Al2InP3 in P3m1; DFT (PBE); unit-cell parameter a 3.996 Å; c-axis length 9.806 Å; mass per unit volume 3.204 g/cm^3; mean nearest-neighbor separation 2.408 Å; d_min(In–first shell) 2.508 Å; distance from indium to the furthest atom in its first coordination sphere 2.571 Å
BiCo4B3O10 in Cm; PBE+U; largest local magnetic moment (spin contribution) 2.740 μB
WZrO5 in I4mm, at 15 GPa; DFT (PBEsol); volume per atom 14 A^3/atom
PdPtCo6 in P4/mmm; SevenNet-0 (machine-learned potential); softest optical mode frequency at q = 0 (negative if unstable) 77.57 cm⁻¹
In8Te2Se5S in Pm; MACE-MPA-0+D3(BJ) (machine-learned potential) (remark: without LO-TO splitting); highest optical phonon frequency at Γ 254 cm⁻¹
TaVN2 in P-6, +1.5% uniaxial strain along [0001]; rev-vdW-DF2; volume per atom 10 A^3/atom
Ge2Sb2Se5 in Cm, (010) plane strained biaxially by +1.6%, remaining dimensions unchanged; optB88-vdW; E_strain 3.059 meV atom⁻¹; average in-plane stress (tensile positive) 1.013 GPa
vacancy-ordered double perovskite cesium hexachlorotitanate; DFT (PBE); mass per unit volume 2.937 g/cm^3; mean nearest-neighbor separation 2.675 Å; unit-cell parameter a 10.60 Å; avg. NN distance at the Ti site (6 neighbors) 2.366 Å [measured: density = 3.28 g/cm³ (298 K), a = 10.24 Å]
TiZrBa2O6 in Fm-3m; DFT (PBEsol) (remark: doubtful); low-frequency dielectric constant 101
lithium tetraiodogallate, 2D slab; DFT (PBE); electron affinity 5.1 eV
tungsten disulphide in P42/mnm; DFT (PBEsol); softest optical mode frequency at q = 0 (negative if unstable) -59.63 cm⁻¹
L10 GaMn in P4/mmm; DFT (PBE); volume per atom 14 A^3/atom
Ti2IrRuSi4 in Pm; DFT (PBEsol); avg. NN distance at the Ru site (7 neighbors) 2.545 Å
Ti3CN2 in Immm; DFT (PBE); unit-cell parameter a 3.023 Å; b lattice parameter 4.269 Å; c-axis length 9.092 Å; mass per unit volume 5.197 g/cm^3; mean nearest-neighbor separation 2.129 Å; d_min(Ti–first shell) 2.124 Å
Ni3Pd3FeMn in Amm2, (001)-plane biaxial strain: -1.5%; DFT (PBEsol); net magnetic moment μ 1.2 μB per atom
NiPdPtFe in Pmmm, (001)-plane biaxial strain: -1.2%; MACE-MPA-0 (machine-learned potential); volume per atom 14 A^3/atom
barium tritelluride in P-421m, under uniaxial strain of +2.4% in the [100] direction, other dimensions fixed; HSE06@PBE; computed band gap 1.2 eV
PtNi in R-3m, (0001)-plane biaxial strain: +2%; SCAN; DOS within ~0.2 eV of EF 0.426 states/eV per atom; mean magnitude of the group velocity on the Fermi surface 6.895 10⁵ m/s; spin polarisation of the electronic states near the Fermi level -16.32 %; largest local magnetic moment (spin contribution) 1.088 μB [measured: unstrained Ni0.5Pt0.5 (alloy, Fm-3m): ordered moment = 0.28 μB (for Ni, magnetic diffuse neutron scattering)]
HfCa2O4 in Pbam; r2SCAN meta-GGA; average electron effective mass 0.68 m_0
PtLaSb in F-43m, same cell size and shape as HoPtSb; DFT (PBEsol); softest optical mode frequency at q = 0 (negative if unstable) 125.9 cm⁻¹
Al2GaInS6 in Pm; DFT (PBEsol); volume per atom 23 A^3/atom
Ta2AlLaSe8 in C2; r2SCAN meta-GGA; mean first-shell distance ⟨R⟩ for the Se site 2.526 Å
Al2Cr2CdO7 in C2/c; PBE+U; volume per atom 13 A^3/atom
SnMgPb4Te6 in P-3m1, same cell size and shape as Pb4CdSnTe6; DFT (PBEsol); computed minimum direct band gap 0.591 eV
SnCdO2 in P4mm; AM05; computed minimum direct band gap 0.959 eV
L12 PtFe3; DFT (PBE); net magnetic moment μ 2.0 μB per atom [measured: saturation moment per atom = 2.24 μB (Cu3Au type, 0 K, ordered state)]
Al2B2N3As in Pmm2; rev-vdW-DF2; average electron effective mass 0.41 m_0
Al2GaInAs3Sb in P21, at 6 GPa; HSE06 hybrid DFT; computed band gap 1.6 eV
ThFe2 in Fd-3m, at 3 GPa; r2SCAN meta-GGA; volume per atom 17 A^3/atom [measured: ThFe2 (I4/mmm) at ambient pressure: volume = 26.69 Å³/atom (diffraction)]
InBN2 in R3m; RPBE (remark: doubtful: it includes the strain energy of another functional's geometry); formation energy 0.3 eV atom⁻¹
CuSrBaO3 in Imm2, (001)-plane biaxial strain: -0.75%; SevenNet-l3i5 (machine-learned potential); E_strain 0.877 meV atom⁻¹; average in-plane stress (tensile positive) -1.163 GPa
zinc blende gallium antimonide; HSE06 hybrid DFT; computed band gap 0.3 eV [measured: band gap = 0.72 eV (sphalerite, at Γ)]